Computed values

ordered Ge1.5Si1.5N4 in C2, under uniaxial strain of -2.4% in the [001] direction by PET-OMat-S+D3(BJ) (machine-learned potential) → volume per atom 10 Å³ per atom
PbSi3CGe3 in R3m, at a pressure of 3 GPa by GFN1-xTB (tight binding) → volume per atom 21 Å³ per atom
AlB5P6 in P-62m by PBE+D3(BJ) → volume per atom 16 Å³ per atom
ordered Sn0.5Ge0.5O2 in Cmmm by rev-vdW-DF2 → volume per atom 11 Å³ per atom
ReW2NbSe8 in P3m1 by PBE+D3(BJ) → volume per atom 20 Å³ per atom
Ag4Na4Se2TeS in I4mm, under uniaxial strain of -0.8% in the [100] direction by LDA → volume per atom 21 Å³ per atom
GaCuSi in P4/nmm by PBE → volume per atom 16 Å³ per atom
CSi9 in I-4 by r²SCAN → volume per atom 18 Å³ per atom
BiAlPb2O6 in Fm-3m, at a pressure of 4 GPa by PBE → volume per atom 13 Å³ per atom
TiPbO3 in Pm-3m, at a pressure of 20 GPa by PBE → volume per atom 11 Å³ per atom [measured: TiPbO3 (P4mm) at ambient pressure: volume 12.68 Å³/atom (298 K, diffraction)]
ordered NbAs0.5P0.5 in Imm2, +1.6% (001) biaxial strain by MACE-MPA-0 (machine-learned potential) → volume per atom 17 Å³ per atom
HfV4N5 in I4/m by PET-OMat-S (machine-learned potential) → volume per atom 10 Å³ per atom
skutterudite Ru4LaP12, under uniaxial strain of -1% in the [001] direction by PBEsol → volume per atom 15 Å³ per atom
Ti2N2IBr in Pmm2 by LDA → volume per atom 18 Å³ per atom
GeSi2O6 in C2 by MACE-MPA-0 (machine-learned potential) → volume per atom 14 Å³ per atom
S in Pbam, under uniaxial strain of -1% in the [001] direction by LDA → volume per atom 19 Å³ per atom [measured: unstrained S (Fddd): volume 26.15 Å³/atom (293 K, diffraction)]
TiGeO4 in Cmmm by PBEsol → volume per atom 10 Å³ per atom
spinel Ga2ZnO4 by SevenNet-l3i5 (machine-learned potential) → volume per atom 11 Å³ per atom
Ge2Sb2Te5 in Cm by PET-OMAD-S (machine-learned potential) → volume per atom 30 Å³ per atom
HfTi2SiO8 in C2/m by r²SCAN → volume per atom 10 Å³ per atom
WNb3ZrC5 in R3m by PET-MAD-S 1.6 (machine-learned potential) → volume per atom 11 Å³ per atom
Al3HgLa in I4mm by PBE → volume per atom 22 Å³ per atom
In3Ag6Au5 in P3m1, -1.5% (0001) biaxial strain by PBEsol → volume per atom 18 Å³ per atom
Bi3As5 in R3m by MACE-MPA-0 (machine-learned potential) (remark: doubtful: it relaxed to a cell whose proportions differ from the given one's by over 8%) → volume per atom 28 Å³ per atom